| Crystal | Symmetry | System | lab value | Theory | Formation energy [eV/atom] |
|---|---|---|---|---|---|
| barium chromate | P2$_1$/m | spin-paired calculation | BaCrO4 (Pnma): formation enthalpy -1446 kJ/mol | GGA-PBE | -2.42 |
| potassium hexafluorobismuthate | R-3 | spin-paired calculation | - | r²SCAN | -2.37 |
| RbMnN | P4/nmm | - | - | r2SCAN+rVV10 | -0.35 |
| U2WOs2 | Cmcm | no spin | - | r²SCAN | -0.07 |
| LaTcO$_2$N | P2$_1$2$_1$2$_1$ | - | - | r²SCAN | -2.10 |
| CeNiPd$_6$ | Fm-3m | - | - | r²SCAN | -0.41 |
| MoB$_2$O$_6$ | Pmn2$_1$ | - | - | r²SCAN | -2.29 |
| LiAg3Ir2O6 | C2/m | - | - | GGA-PBE | -0.67 |
| BaBi$_3$ | P6$_3$/mmc | - | - | r²SCAN | -0.46 |
| Hf$_8$Rh$_5$B$_6$ | Pm-3m | - | - | r²SCAN | -0.23 |
| LiZr$_3$Te$_6$ | R-3 | - | - | r2SCAN+rVV10 | -1.10 |
| niobium dioxide | P6$_3$/mmc | - | NbO2 (I41/a): formation enthalpy -796 kJ/mol, or -2.75 eV/atom (298 K, thermochemical tables) | r²SCAN | -2.43 |
| molybdenum oxytrichloride | P-42$_1$m | - | MoOCl3 (phase not stated): formation enthalpy -623.08 kJ/mol | r2SCAN+rVV10 | -1.43 |
| Li$_8$TlPb | R-3m | spin-paired calculation | - | r²SCAN | -0.29 |
| BiZrF7 | P21 | - | - | r²SCAN | -3.38 |
| MnGaGe | P4/nmm | - | - | r2SCAN+rVV10 | -0.14 |
| gadolinium borate | Pbcm | - | - | GGA-PBE | -2.86 |
| Li$_6$BeF$_8$ | Fm-3m | - | - | HSE | -3.08 |
| elpasolite Cs$_2$KYbF$_6$ | - | - | - | r²SCAN | -3.48 |
| K$_2$Nb$_2$WO$_9$ | Cm | - | - | r²SCAN | -2.63 |
| Tl$_2$CdSnSe$_4$ | I-42m | - | - | r²SCAN | -0.57 |
| thallium bismuth telluride | R-3m | spin-paired calculation | - | r2SCAN+rVV10 | -0.34 |
| NaNi$_2$TeO$_6$ | C2 | - | - | r2SCAN+U | -1.32 |
| Ti$_2$Nb$_7$Se | C2/m | - | - | r²SCAN | -0.23 |
| RbMnFeF6 | Imma | - | - | r2SCAN+U | -2.87 |
| FeIr | P4/mmm | spin-paired calculation | - | r²SCAN | 0.30 |
| Ag3TeO3 | R-3 | - | - | r²SCAN | -0.48 |
| TlAuCl$_2$ | C2/m | - | - | r2SCAN+rVV10 | -0.73 |
| BaZn(CO$_3$)$_2$ | R-3 | - | - | r2SCANh | -2.01 |
| Zr$_2$TiP$_2$Br$_2$ | R-3m | - | - | r2SCAN+rVV10 | -1.43 |
| AlCrO$_2$(OH)$_2$ | Pc | - | - | GGA-PBE | -1.94 |
| Cu2(AsO4)Cl | P21/m | - | - | r²SCAN | -0.98 |